formula, symmetry, system, functional, average volume per atom [Å3/atom], expt.
SnCdFe4Mn2, R-3m, -, MACE-MPA-0 (machine-learned potential), 13.9, -
CoAsO3, R3c, biaxially strained by +1% in the (0001) plane, DFT-PBEsol, 10.5, -
Ga4CuRu, Pmmm, biaxially strained by +0.75% in the (001) plane, DFT (LDA), 15.1, -
WC3O8, C2, at 4 GPa, MACE-MPA-0 (machine-learned potential), 9.4, -
alpha-elemental iron, -, -, MEAM (force field), 11.7, "volume = 11.77 Å³/atom (300 K, diffraction)"
rock-salt lithium iodide, -, -, DFT (LDA), 24.7, volume = 27.00 Å³/atom (diffraction)
RuCoNi2Si8, P2/m, -, DFT (LDA), 13.0, -
Heusler Co2MnGe, -, -, SevenNet-0 (machine-learned potential), 11.8, -
defect chalcopyrite cadmium aluminum sulfide, I-4, -, DFT-PBE, 23.3, volume = 22.82 Å³/atom (diffraction)
ordered MoS0.5Se1.5, P3m1, -, r²SCAN+D3(BJ), 19.8, -
monoclinic indium(II) selenide, C2/m, biaxially strained by +2.25% in the (010) plane, PBE+D3(BJ), 26.7, -
Al2InNAs2, Imm2, -, DFT-r2SCAN, 19.6, -
ordered Si0.5Sn0.5, P-3m1, -, GFN1-xTB (tight binding), 27.0, -
w-boron nitride, P63mc, -, SCAN, 5.9, BN (F-43m): volume = 5.91 Å³/atom (diffraction)
lanthanum lutetium oxide (LaLuO3), P-3m1, -, MACE-MPA-0 (machine-learned potential), 14.6, -
Zr2ScKO6, Amm2, -, DFT-PBEsol, 13.9, -